DFT results

Formula & Symmetry & Case & measured & Functional & Remark & Result \\
\hline
Nb$_2$CSi & P6$_3$/mmc, hexagonal & - & - & mBEEF & - & density of states within about 0.2 eV of the Fermi level 0.322 states/eV per atom \\
SnC (tin monocarbide) & P4$_2$/mnm, tetragonal & - & - & MS-PBEl & - & calculated band gap 0.86 eV \\
TiAsPS$_6$ & R3, rhombohedral & - & - & PET-OMAD-S+D3(BJ) (machine-learned potential) & - & bulk modulus 22 GPa \\
Au3PtGa4 & P4/mmm & - & - & PET-OMat-S (machine-learned potential) & - & volume 17.2 Å³ per atom \\
Zn$_5$Ca$_3$S$_7$Se & P3m1, trigonal & - & - & HLE16 & - & calculated band gap 2.92 eV \\
CoIrRuNb & Pmmm, orthorhombic & - & - & PBEsol+SOC & - & calculated band gap 0.00 eV \\
NbZnF$_6$ & P312, trigonal & +0.8% biaxial strain in the (0001) plane & - & r2SCAN meta-GGA & without LO-TO splitting & highest zone-center phonon 614 cm⁻¹ \\
Cr$_6$S & P$\bar{3}$1m, trigonal & - & - & r2SCAN meta-GGA & - & formation energy 0.61 eV per atom \\
AlTaO$_4$ (aluminum orthotantalate) & P2/c, monoclinic & on the lattice of AlVO4 & - & BLYP & - & calculated band gap 3.64 eV \\
ZrCu$_2$Cl$_6$ & R3, rhombohedral & - & - & DFT-LDA & doubtful & electron effective mass 2.56 electron masses \\
Ta2W3CN4 & P-6m2 & - & - & PET-OMat-S (machine-learned potential) & without LO-TO splitting & highest zone-center phonon 704 cm⁻¹ \\
SnSe$_2$ (stannic selenide) & C222$_1$, orthorhombic & - & SnSe2 (P-3m1): volume 25.73 Å³/atom (diffraction) & r2SCAN+D3(BJ) & doubtful: it relaxed to a cell whose proportions differ from the given one's by over 8% & volume 33.6 Å³ per atom \\